First-principles data

InGaAlP<sub>3</sub> (P3m1, #156) / PBEsol / volume: 21.9 Å³ per atom
B1 BaS / PET-OMAD-S (machine-learned potential) / shear modulus (Hill average): 23.84 GPa / Young's modulus (Hill average): 60.74 GPa / elastic constant C11: 100.2 GPa / elastic constant C12: 17.11 GPa / elastic constant C44: 16.15 GPa / highest zone-centre vibration of the computed cell: 169.5 cm⁻¹
MoSiAs (P4/nmm, #129) / PBEsol / volume: 15.1 Å³ per atom
Al4PAs3 (R3m) / PBEsol / lattice constant a: 3.979 Å / lattice constant c: 39.00 Å / density: 3.387 g/cm³ / mean distance to the nearest neighbour: 2.423 Å
AlAs, ε<sub>biax</sub> = +1.6% in the (111) plane / PBEsol (remark: without LO-TO splitting) / top optical phonon: 349 cm⁻¹ [experimental value: unstrained AlAs (zinc blende, F-43m): highest zone-centre phonon = 363 cm⁻¹ (Raman)]
wurtzite BN, applied [11-20]–[0001] shear of +0.75% / non-SCC DFTB (tight binding) / hole mass (harmonic mean over directions): 0.801 m_e / energy relative to the unstrained cell: 0.314 meV/atom / shear stress: 2.106 GPa
InI (P6<sub>3</sub>/mmc, #194), at the lattice parameters of LaI / WC / density of states within about 0.2 eV of the Fermi level: 0.174 states/eV per atom / mean Fermi velocity: 6.096 10⁵ m/s
Ag3Sb (P-3m1) / r²SCAN (remark: doubtful) / mean Fermi velocity: 11.55 10⁵ m/s
Nb<sub>4</sub>CN<sub>2</sub> (I4/mmm, #139) / WC / density of states within about 0.2 eV of the Fermi level: 0.474 states/eV per atom
ZrTa2C3 (P-3m1) / PBEsol / density: 11.81 g/cm³ / mean distance to the nearest neighbour: 2.239 Å / lattice constant a: 3.186 Å / lattice constant c: 7.824 Å / mean distance from the Zr site to its 6 nearest neighbours: 2.310 Å
MoTiC2 (R-3m), on the lattice of MoVC2 / PBEsol / calculated band gap: 0.00 eV
SrAlSiH (P3m1, #156) / PBEsol (remark: without LO-TO splitting) / top optical phonon: 1187 cm⁻¹
AgCu<sub>2</sub>Sb (P-6m2, #187) / vdW-DF-cx / volume: 17.9 Å³ per atom
NaCl, at a pressure of 4 GPa / PBEsol / calculated band gap: 5.52 eV [experimental value: NaCl (rock-salt, Fm-3m) at ambient pressure: band gap = 8.5 eV (approximate)]
ordered Ga<sub>0.5</sub>In<sub>0.5</sub>N (I-42d, #122) / PBEsol / lowest optical phonon at the zone centre (negative if imaginary): 137.6 cm⁻¹ / mean lattice thermal conductivity at 300 K: 58.51 W/(m K) / lattice thermal conductivity across the c axis at 300 K: 58.78 W/(m K) / lattice thermal conductivity along the c axis at 300 K: 57.96 W/(m K) / mean lattice thermal conductivity at 300 K with a single isotope of each element: 61.33 W/(m K)
antiperovskite Sr<sub>3</sub>NSb / PET-OMAD-S (machine-learned potential) / bulk modulus: 50 GPa